Simulation summary

Task: estimate the HSE result for rhombohedral In4Cu2Ni (R-3m).
Answer: theoretical band gap E_g 0.00 eV

Task: estimate the EAM (force field) result for tetragonal CoTa2 (I4/mcm) (-1% biaxial strain in the (001) plane) (remark: without LO-TO splitting).
Answer: maximum zone-center phonon frequency (no LO-TO splitting) 297 cm^-1

Task: estimate the GGA-PBEsol result for trigonal AlIn2N3 (P-3m1) (+2.4% biaxial strain in the (0001) plane).
Answer: lowest optical phonon frequency at Γ (imaginary shown as negative) 108.3 cm^-1, mean phonon thermal conductivity κ_ph at a temperature of 300 K 3.886 W/(m·K), lattice thermal conductivity κ_⊥ (normal to c) at 300 K 3.541 W/(m·K), c-axis κ_lat at 300 K 4.576 W/(m·K) and directionally averaged lattice thermal conductivity at 300 K without isotope scattering 3.887 W/(m·K)

Q: What does HISS give for tetragonal SnNi6Ta (P4/mmm) (remark: without LO-TO splitting)?
A: The maximum zone-center phonon frequency (no LO-TO splitting) is 270 cm^-1.

Q: What does r²SCAN give for orthorhombic CrTi2 (Cmcm) (+2.4% uniaxial strain along [010]) (remark: without LO-TO splitting)?
A: The maximum zone-center phonon frequency (no LO-TO splitting) is 272 cm^-1.

Q: What does GGA-PBEsol give for monoclinic Ag2B2TeS2Se (C2) (+3.6% biaxial strain in the (001) plane)?
A: The lowest optical phonon frequency at Γ (imaginary shown as negative) is 23.51 cm^-1, the mean clamped-ion dielectric constant is 9.603 and the static refractive index n(0) averaged over directions is 3.099.

Q: What does WC give for hexagonal SnPd (P6_3/mmc) (on the lattice of AuSn)?
A: The theoretical band gap E_g is 0.00 eV.
Measurements on unstrained SnPd (B31, Pnma) find a band gap of 0 eV (a metal, no gap).

Q: What does HSE give for tetragonal VNbF6 (I4/mmm) (+1% uniaxial strain along [110], other dimensions held) (remark: doubtful)?
A: The theoretical band gap E_g is 2.22 eV.

Q: What does r2SCAN+D3(BJ)-ATM give for rhombohedral Ag2GeTeO6 (R3)?
A: The hole effective mass m_h* harmonically averaged over directions is 1.660 m0.

Task: estimate the r2SCAN+D3(BJ)-ATM result for monoclinic Mg3BeTe2S2 (Cm).
Answer: mean clamped-ion dielectric constant 4.880 and static refractive index n(0) averaged over directions 2.209

Task: estimate the r²SCAN result for monoclinic SnCu4SiS6 (Cm).
Answer: theoretical band gap E_g 0.55 eV
In the lab, Cu2Sn0.5Si0.5S3 (alloy, Cc) shows a band gap of 1.4 eV.

Q: What does r²SCAN give for tetragonal GaIn2P2As (I-4m2) (-1.5% biaxial strain in the (001) plane)?
A: The lowest optical phonon frequency at Γ (imaginary shown as negative) is 56.49 cm^-1, the mean phonon thermal conductivity κ_ph at a temperature of 300 K is 22.69 W/(m·K), the lattice thermal conductivity κ_⊥ (normal to c) at 300 K is 25.34 W/(m·K) and the directionally averaged lattice thermal conductivity at 300 K without isotope scattering is 22.93 W/(m·K).

Task: estimate the r²SCAN result for tetragonal Mg2Hg2Se3Te (P-4m2) (+1.6% biaxial strain in the (100) plane, other dimensions held) (remark: without LO-TO splitting).
Answer: maximum zone-center phonon frequency (no LO-TO splitting) 286 cm^-1

Q: What does r²SCAN give for orthorhombic Cu5Rh (Cmmm) (+1.8% shear strain between [100] and [001])?
A: The density of states within about 0.2 eV of the Fermi energy is 0.437 states/eV per atom, the strain energy E_s is 1.072 meV/atom and the shearing stress is 1.579 GPa.

Task: estimate the HSE result for rhombohedral MnO (R3m).
Answer: highest phonon frequency at q = 0 for the cell used in the calculation 515.5 cm^-1 and max. atomic spin moment m_s 4.189 μB
When MnO (rock-salt, Fm-3m) is measured, the ordered moment is 4.7 μB (for Mn).

Task: estimate the r²SCAN result for cubic AgYbSb (F-43m).
Answer: lattice parameter a 6.751 Å, theoretical density 8.695 g cm⁻³, mean nearest-neighbour distance 2.923 Å and mean interatomic distance between silver and its 8 nearest neighbouring atoms 2.923 Å